## NiRu4Hf5(101) surface in P4/mmm, film 12.5 angstroms in thickness
HISS results
remark: doubtful: it includes the strain energy of another functional's geometry
surface energy per unit area: 2.90 J/m2

## Zn4BeTe5 in R3m, Zn-site Bi (BiZn) (site 3 of 4), 1/16 substitution
r2SCAN+D3(BJ) results
remark: doubtful: the moment doesn't fit the electron count, so bands are partly filled on this k-mesh
net spin magnetisation per cell: 0.575 μB
maximum atom-resolved spin moment: 0.202 μB

## CsBr(11-20) surface in P6_3/mmc, film 12.4 angstroms in thickness
MS2 results
theoretical direct gap Eg,dir: 4.178 eV
measured: bulk CsBr (Pm-3m): band gap = 7.3 eV

## W2V2TaSi10 in I4/mmm, Si-site Ge (Ge(Si)) (next to 5 Si, 4 V and 1 W), dopant: Ge, 5%
HSE06 hybrid DFT results
DOS within ~0.4 eV of EF: 0.225 states/eV per atom

## TiBa2S3Se(010) surface in Immm, film 12.2 angstroms in thickness
HISS results
theoretical band gap: 1.08 eV

## OsRu2P12 in P1
r2SCAN+rVV10 results
remark: doubtful: it includes the strain energy of another functional's geometry
ΔH_mix relative to OsP4 (P-1) and RuP4 (P-1): 0.621 meV/atom

## Cu3RuS4 in I-42m, neutral Cu on the Ru site (CuRu), 32-site supercell, all Δμ = 0 relative to the elemental phases
OFR2 results
remark: doubtful: it includes the strain energy of another functional's geometry
ΔEf: 0.30 eV

## CdV2Cl6 in C2/m
HSE06 hybrid DFT results
remark: not the ground state
theoretical largest gap near EF: 3.328 eV
theoretical gap between the highest occupied and lowest unoccupied levels: 3.328 eV
maximum atom-resolved spin moment: 2.643 μB

## Zn6Ni5Co(010) surface in Cmmm, film 11.6 angstroms in thickness
SOGGA results
vacuum work function: 4.72 eV

## NaKCsP(10-10) surface in P-3m1, film 4.5 angstroms in thickness
r2SCAN meta-GGA results
surface energy per unit area: 0.24 J/m2

## Fe2Ir5Rh5 in P-1, neutral Ir vacancy (next to 3 Fe, 3 Ir and 6 Rh), 36-atom cell
r2SCAN meta-GGA results
remark: not the ground state
DOS within ~0.4 eV of EF: 1.004 states/eV per atom
spin polarisation in the vicinity of the Fermi level: 3.54 %
net spin magnetisation per cell: 20.4 μB
maximum atom-resolved spin moment: 3.210 μB

## Ir2Sc4Si(10-11) surface in R-3m, film 15.4 angstroms in thickness
r2SCAN+SOC results
DOS within ~0.2 eV of EF: 0.589 states/eV per atom